Simulation summary

r2SCAN, with faces that a learned potential relaxed and DFT didn't run on RbC4O3N2H4I [P2_1/c, #14] finished: formation energy of a 5 nm particle, from slabs that a learned potential relaxed and DFT didn't = -0.709 eV per atom
DD-r2SCANH run on monazite-type neodymium arsenate (remark: 4f levels left out) finished: calculated band gap = 7.69 eV
r2SCAN meta-GGA run on Fe5RhAl6 [P2/m] finished: shear modulus = 79 GPa, Young's modulus = 197 GPa
r2SCAN meta-GGA run on Al16Fe3Y4 [P4/mmm, #123] finished: bulk modulus = 88 GPa
r2SCAN meta-GGA run on La3Ni4P4 [Immm] finished: density = 6.77 g/cm³, energy above competing phases = 35 meV/atom, cohesive energy = 5.16 eV/atom, states at Fermi level = 0.44 per eV per atom
r2SCAN meta-GGA run on YNb2Ga4 [I4/mmm] finished: formation energy = -0.55 eV per atom
HSE06 hybrid DFT run on monoclinic Cu2S3Si [Cc, #9] finished: calculated least direct gap = 2.53 eV [experimental value: band gap = 2.56 eV (powder)]
HSE06, of the electrons alone, at long wavelengths run on BrLuO3Ti [C2/m, #12] finished: birefringence = 0.102, refractive index = 2.073
r2SCAN+D4 run on BiSc3S6 [P21/m] finished: net magnetic moment = 0.00 μB per atom
an optimally tuned hybrid (PBE-based) run on trirutile magnesium antimonate finished: tuned share of exact exchange at short range = 27.1 %, spread of the Wannier function that it's tuned on = 0.82 Å²
r2SCAN+U run on Cr8F48Mo7Zr [R-3, #148] (remark: the magnetic order is undecided) finished: net magnetic moment = 0.06 μB per atom
HSE06 hybrid DFT run on BaCuLaTe3 [Pnma, #62] finished: calculated least direct gap = 1.41 eV, calculated band gap with spin-orbit coupling = 1.17 eV